We ran HSE06 on Gd3GaO [Pm-3m] (remark: without scattering by electrons or spins, k-mesh untested; metallic, and in good metals electrons carry most of the heat; the lattice part leaves out scattering by electrons, so may be too high) and found that its lattice thermal conductivity along the a axis at 300 K from the Boltzmann transport equation with HSE06 is 4.44 W/m-K, its κ_lat along the b axis at 300 K from the phonon Boltzmann equation in HSE06 is 4.44 W/m-K, its κ_L along c at 300 K (HSE06, phonon BTE) is 4.44 W/m-K, its average isotopically pure lattice thermal conductivity at 300 K (BTE, HSE06) is 4.50 W/m-K and its maximum directional lattice thermal conductivity κ_lat at T = 300 K (BTE with HSE06 force constants) is 4.44 W/m-K.
When RuIn3 [P42/mnm] is calculated with HSE06, the lattice thermal conductivity along the a axis at 300 K from the Boltzmann transport equation with HSE06 is 4.54 W/m-K, the κ_lat along the b axis at 300 K from the phonon Boltzmann equation in HSE06 is 4.54 W/m-K, the κ_L along c at 300 K (HSE06, phonon BTE) is 3.77 W/m-K, the phonon MFP at 50% of cumulative κ_L at 300 K from the HSE06 Boltzmann transport equation is 54.4 nm, the average isotopically pure lattice thermal conductivity at 300 K (BTE, HSE06) is 4.30 W/m-K and the 4-phonon scattering normalised by total scattering for heat-transporting modes at 300 K (phonon Boltzmann equation, HSE06 hybrid DFT) is 4.7 %. Measurements on RuIn3 (P42/mnm) find a thermal conductivity of 5.5 W/(m K) (300 K, less the electrons' part, lattice part) and a thermal conductivity of 2 W/(m K) (polycrystal, 290 K, steady state).
We ran HSE06 on Cd2SnSiN4 [Pmn21] and found that its lattice thermal conductivity along the a axis at 300 K from the Boltzmann transport equation with HSE06 is 25.09 W/m-K, its κ_lat along the b axis at 300 K from the phonon Boltzmann equation in HSE06 is 19.54 W/m-K, its κ_L along c at 300 K (HSE06, phonon BTE) is 23.49 W/m-K, its phonon MFP at 50% of cumulative κ_L at 300 K from the HSE06 Boltzmann transport equation is 264.6 nm, its average isotopically pure lattice thermal conductivity at 300 K (BTE, HSE06) is 24.03 W/m-K and its 4-phonon scattering normalised by total scattering for heat-transporting modes at 300 K (phonon Boltzmann equation, HSE06 hybrid DFT) is 4.3 %.
When lanthanum(III) tungstate [C2/c] is calculated with HSE06, the lattice thermal conductivity along the a axis at 300 K from the Boltzmann transport equation with HSE06 is 2.08 W/m-K, the κ_lat along the b axis at 300 K from the phonon Boltzmann equation in HSE06 is 1.70 W/m-K, the κ_L along c at 300 K (HSE06, phonon BTE) is 1.72 W/m-K, the phonon MFP at 50% of cumulative κ_L at 300 K from the HSE06 Boltzmann transport equation is 17.9 nm, the average isotopically pure lattice thermal conductivity at 300 K (BTE, HSE06) is 1.83 W/m-K and the 4-phonon scattering normalised by total scattering for heat-transporting modes at 300 K (phonon Boltzmann equation, HSE06 hybrid DFT) is 10.5 %.
When ZnZrNb2O8 [P2] is calculated with HSE06, the lattice thermal conductivity along the a axis at 300 K from the Boltzmann transport equation with HSE06 is 3.40 W/m-K, the κ_lat along the b axis at 300 K from the phonon Boltzmann equation in HSE06 is 2.22 W/m-K, the κ_L along c at 300 K (HSE06, phonon BTE) is 4.47 W/m-K, the phonon MFP at 50% of cumulative κ_L at 300 K from the HSE06 Boltzmann transport equation is 15.7 nm, the average isotopically pure lattice thermal conductivity at 300 K (BTE, HSE06) is 3.38 W/m-K and the 4-phonon scattering normalised by total scattering for heat-transporting modes at 300 K (phonon Boltzmann equation, HSE06 hybrid DFT) is 9.3 %.
We ran HSE06 on LiTa3O8 [C2/c] and found that its lattice thermal conductivity along the a axis at 300 K from the Boltzmann transport equation with HSE06 is 2.47 W/m-K, its κ_lat along the b axis at 300 K from the phonon Boltzmann equation in HSE06 is 2.45 W/m-K, its κ_L along c at 300 K (HSE06, phonon BTE) is 3.35 W/m-K, its phonon MFP at 50% of cumulative κ_L at 300 K from the HSE06 Boltzmann transport equation is 16.8 nm, its average isotopically pure lattice thermal conductivity at 300 K (BTE, HSE06) is 2.76 W/m-K and its 4-phonon scattering normalised by total scattering for heat-transporting modes at 300 K (phonon Boltzmann equation, HSE06 hybrid DFT) is 11.4 %.
When SrI4 [P-1] is calculated with HSE06, the lattice thermal conductivity along the a axis at 300 K from the Boltzmann transport equation with HSE06 is 0.39 W/m-K, the κ_lat along the b axis at 300 K from the phonon Boltzmann equation in HSE06 is 0.30 W/m-K, the κ_L along c at 300 K (HSE06, phonon BTE) is 0.25 W/m-K, the phonon MFP at 50% of cumulative κ_L at 300 K from the HSE06 Boltzmann transport equation is 7.6 nm, the average isotopically pure lattice thermal conductivity at 300 K (BTE, HSE06) is 0.33 W/m-K and the 4-phonon scattering normalised by total scattering for heat-transporting modes at 300 K (phonon Boltzmann equation, HSE06 hybrid DFT) is 16.8 %.
When lithium ditungstate [P-1] is calculated with HSE06, the lattice thermal conductivity along the a axis at 300 K from the Boltzmann transport equation with HSE06 is 5.92 W/m-K, the κ_lat along the b axis at 300 K from the phonon Boltzmann equation in HSE06 is 3.07 W/m-K, the κ_L along c at 300 K (HSE06, phonon BTE) is 4.37 W/m-K, the phonon MFP at 50% of cumulative κ_L at 300 K from the HSE06 Boltzmann transport equation is 50.6 nm, the average isotopically pure lattice thermal conductivity at 300 K (BTE, HSE06) is 4.49 W/m-K and the 4-phonon scattering normalised by total scattering for heat-transporting modes at 300 K (phonon Boltzmann equation, HSE06 hybrid DFT) is 7.2 %.
We ran HSE06 on Mg2VN3 [Cmc2_1] and found that its lattice thermal conductivity along the a axis at 300 K from the Boltzmann transport equation with HSE06 is 29.67 W/m-K, its κ_lat along the b axis at 300 K from the phonon Boltzmann equation in HSE06 is 35.36 W/m-K, its κ_L along c at 300 K (HSE06, phonon BTE) is 36.60 W/m-K, its phonon MFP at 50% of cumulative κ_L at 300 K from the HSE06 Boltzmann transport equation is 86.5 nm, its average isotopically pure lattice thermal conductivity at 300 K (BTE, HSE06) is 34.85 W/m-K and its 4-phonon scattering normalised by total scattering for heat-transporting modes at 300 K (phonon Boltzmann equation, HSE06 hybrid DFT) is 3.1 %.
When Rb2MgGeTe4 [I-42m] is calculated with HSE06, the lattice thermal conductivity along the a axis at 300 K from the Boltzmann transport equation with HSE06 is 0.45 W/m-K, the κ_lat along the b axis at 300 K from the phonon Boltzmann equation in HSE06 is 0.45 W/m-K, the κ_L along c at 300 K (HSE06, phonon BTE) is 1.30 W/m-K, the phonon MFP at 50% of cumulative κ_L at 300 K from the HSE06 Boltzmann transport equation is 8.1 nm, the average isotopically pure lattice thermal conductivity at 300 K (BTE, HSE06) is 0.74 W/m-K and the 4-phonon scattering normalised by total scattering for heat-transporting modes at 300 K (phonon Boltzmann equation, HSE06 hybrid DFT) is 15.5 %.
We ran HSE06 on Ba6CeO8 [Fm-3m] and found that its lattice thermal conductivity along the a axis at 300 K from the Boltzmann transport equation with HSE06 is 1.60 W/m-K, its κ_lat along the b axis at 300 K from the phonon Boltzmann equation in HSE06 is 1.60 W/m-K, its κ_L along c at 300 K (HSE06, phonon BTE) is 1.60 W/m-K, its phonon MFP at 50% of cumulative κ_L at 300 K from the HSE06 Boltzmann transport equation is 5.1 nm, its average isotopically pure lattice thermal conductivity at 300 K (BTE, HSE06) is 1.60 W/m-K and its 4-phonon scattering normalised by total scattering for heat-transporting modes at 300 K (phonon Boltzmann equation, HSE06 hybrid DFT) is 16.3 %.
We ran HSE06 on Na2MgGeO4 [Pc] and found that its lattice thermal conductivity along the a axis at 300 K from the Boltzmann transport equation with HSE06 is 7.22 W/m-K, its κ_lat along the b axis at 300 K from the phonon Boltzmann equation in HSE06 is 6.50 W/m-K, its κ_L along c at 300 K (HSE06, phonon BTE) is 8.11 W/m-K, its phonon MFP at 50% of cumulative κ_L at 300 K from the HSE06 Boltzmann transport equation is 54.6 nm, its average isotopically pure lattice thermal conductivity at 300 K (BTE, HSE06) is 7.55 W/m-K and its 4-phonon scattering normalised by total scattering for heat-transporting modes at 300 K (phonon Boltzmann equation, HSE06 hybrid DFT) is 7.0 %.